Simulation summary

compound & symmetry & system & theory & remark & result & expt. \\
\hline
C$_2$H$_6$N$_{10}$O$_2$ & P$\bar{1}$ & (001) plane strained biaxially by +1% & r²SCAN+D3(BJ) & - & volume 8.8 Å³/atom & unstrained C2H6N10O2 (P-1): volume = 8.73 Å³/atom (153 K, diffraction) \\
Sr2AuZn & P21/m & - & DFT (r2SCAN) & - & mean distance from the Au site to its 2 nearest neighbours 2.678 Å & - \\
Cr$_5$Ru$_3$ & Cmmm & - & PBEsol+SOC & - & density of states within about 0.2 eV of the Fermi level 0.964 states/eV per atom; largest spin moment on one atom 0.188 μB; largest orbital moment on one atom, in size 0.001 μB & - \\
Mo3NbSe8 & P-6m2 & - & rMS-RPBEl & doubtful: it includes the strain energy of another functional's geometry & energy of formation -0.61 eV/atom & - \\
RuGaF$_6$ & R$\bar{3}$ & - & HSE03 & - & net moment 0.12 μB/atom & - \\
Ba$_3$FeTa$_2$O$_9$ & P$\bar{3}$m1 & (0001) plane strained biaxially by -1.5% & CHGNet 0.3.0 (machine-learned potential) & - & energy relative to the unstrained cell 4.124 meV/atom; mean in-plane stress, positive in tension -3.137 GPa & - \\
RbAg$_2$TlSe$_2$ & C2/m & - & DFT (PBEsol) & doubtful: the gap is so narrow that the bands may be inverted & mean electron mass 0.09 m_e & - \\
Pd3Co & P63/mmc & +0.75% biaxial strain in the (0001) plane & MEAM (force field) & - & energy relative to the unstrained cell 2.138 meV/atom; mean in-plane stress, positive in tension 3.264 GPa & - \\